Calculated properties

Calculations on a (001)-oriented surface of zirconium germanate (space group I4<sub>1</sub>/a, No. 88) (10.5 Å thick) with DFT (PBEsol) yield a VBM depth below vacuum of 7.56 eV.

In experiments on SrF2 (Fm-3m), the ionisation energy is 10.96 eV (printed as work function, Fermi energy plus half the gap). Calculations on the (110) surface of cubic SrF2 (space group Fm-3m) (10.2 Å film) with PBE0@PBE yield a VBM depth below vacuum of 8.64 eV.

Calculations on the (001) surface of YNbO4 (space group P2/c) (7.9 Å film) with DFT (PBEsol) yield a VBM depth below vacuum of 7.21 eV.

Calculations on a two-dimensional crystal of Ga<sub>2</sub>SSe with DFT-LDA (remark: doubtful) yield a VBM depth below vacuum of 6.38 eV.

With DFT (PBEsol), we obtain for a (111)-oriented surface of lead fluoride (space group Fm-3m, No. 225) (3.4 Å thick) a VBM depth below vacuum of 6.73 eV.

Calculations on the (11-20) surface of α-GeTe (space group R3m) (12.5 Å film) with HSE06@PBE yield a VBM depth below vacuum of 4.85 eV.

Calculations on a (100)-oriented surface of SSeSn<sub>2</sub> (space group Pmn2<sub>1</sub>, No. 31) (4.1 Å thick) with HSE06@PBE yield a VBM depth below vacuum of 5.21 eV.

In experiments on CuInSe2 (I-42d), the ionisation energy is 5.65 eV (single crystal, (011) face, photoelectron spectroscopy). Calculations on a (110)-oriented surface of chalcopyrite copper indium diselenide (8.2 Å thick) with DFT (PBE) yield a VBM depth below vacuum of 4.99 eV.

With DFT (PBEsol), we obtain for a (11-20)-oriented surface of GaInP<sub>2</sub> (space group P3m1, No. 156) (8.1 Å thick) a VBM depth below vacuum of 5.45 eV.

Calculations on a (11-20)-oriented surface of CdHgTe<sub>2</sub> (space group P3m1, No. 156) (4.6 Å thick) with DFT (PBEsol) yield a VBM depth below vacuum of 5.37 eV.

With rev-vdW-DF2, we obtain for a (100)-oriented surface of LiNOSi (space group Pca2<sub>1</sub>, No. 29) (7.8 Å thick) a VBM depth below vacuum of 6.21 eV.

Calculations on the (11-20) surface of MgSnN2 (space group P3m1) (8.6 Å film) with DFT (PBEsol) yield a VBM depth below vacuum of 5.11 eV.

Calculations on a two-dimensional crystal of magnesium iodide with TPSS yield a VBM depth below vacuum of 6.55 eV.

Calculations on a sheet of Cr3AlO4Cl4 (space group #38) (2-layer slab) with r2SCAN meta-GGA (remark: doubtful) yield a VBM depth below vacuum of 6.38 eV.

Calculations on a (010)-oriented surface of m-hafnium oxide (5.2 Å thick) with HSE06 hybrid DFT yield a VBM depth below vacuum of 4.84 eV.

With SCAN, we obtain for a two-dimensional crystal of Hf<sub>3</sub>S<sub>6</sub>Se<sub>2</sub>Sn a VBM depth below vacuum of 6.49 eV.

With PBE+D3(BJ), we obtain for a (10-10)-oriented surface of wurtzite aluminum phosphide (space group P6<sub>3</sub>mc, No. 186) (6.7 Å thick) a VBM depth below vacuum of 5.75 eV.

In the lab, HgTe (F-43m) shows an ionisation energy of 5.5 eV (photoelectric threshold). Calculations on a (110)-oriented surface of zinc-blende mercury telluride (6.9 Å thick) with r2SCAN meta-GGA yield a VBM depth below vacuum of 5.08 eV.

With HSE06@PBE, we obtain for a (100)-oriented surface of zinc metasilicate (space group C2/m, No. 12) (11.8 Å thick) a VBM depth below vacuum of 7.74 eV.

With MS2, we obtain for a two-dimensional crystal of gallium telluride a VBM depth below vacuum of 5.50 eV.

Experimentally, SnO (P4/nmm) has an ionisation energy of 4.65 eV (film, p-type, measured in air, photoelectron spectroscopy in air). Calculations on a two-dimensional crystal of tin monoxide (space group Pmn2<sub>1</sub>, No. 31) (1 monolayer) with rVV10 yield a VBM depth below vacuum of 5.55 eV.

With DFT (PBE), we obtain for a (001)-oriented surface of rock-salt lutetium nitride (9.4 Å thick) a VBM depth below vacuum of 3.22 eV.

With DFT (PBEsol), we obtain for a (100)-oriented surface of GaN<sub>2</sub>Sc (space group Pmn2<sub>1</sub>, No. 31) (10.0 Å thick) a VBM depth below vacuum of 4.54 eV.

With DFT (PBEsol), we obtain for a (11-20)-oriented surface of As<sub>2</sub>GaIn<sub>2</sub>Sb (space group P3m1, No. 156) (4.3 Å thick) a VBM depth below vacuum of 5.08 eV.

With PBE0@PBE, we obtain for a two-dimensional crystal of GeS<sub>4</sub>Sn (space group P2/m, No. 10) (1 monolayer) a VBM depth below vacuum of 7.44 eV.

Calculations on a two-dimensional crystal of CdI2-type tin diselenide (1 monolayer) with HSE06 hybrid DFT yield a VBM depth below vacuum of 6.49 eV.

With DFT (PBEsol), we obtain for a neutral vacant molybdenum site (Va<sub>Mo</sub>) in a sheet of MoS<sub>6</sub>W<sub>2</sub> (simulation box of 36 atoms) a VBM depth below vacuum of 5.59 eV.

Calculations on a (010)-oriented surface of Hg<sub>2</sub>Te<sub>3</sub>Zn (space group Imm2, No. 44) (6.7 Å thick) with HSE06 hybrid DFT yield a VBM depth below vacuum of 5.43 eV.

Calculations on a (0001)-oriented surface of Mo<sub>3</sub>Te<sub>3</sub>Tl (space group P6<sub>3</sub>/m, No. 176) (9.1 Å thick) with DFT (PBEsol) yield a VBM depth below vacuum of 4.54 eV.

With HSE06 hybrid DFT, we obtain for a two-dimensional crystal of titanium trisulfide a VBM depth below vacuum of 5.83 eV.

With HSE06 hybrid DFT, we obtain for a (110)-oriented surface of N<sub>2</sub>ScY (space group P4/mmm, No. 123) (14.2 Å thick) a VBM depth below vacuum of 3.77 eV.

Calculations on a (11-20)-oriented surface of CGeSi<sub>2</sub> (space group R3m, No. 160) (3.5 Å thick) with DFT (PBE) yield a VBM depth below vacuum of 4.80 eV.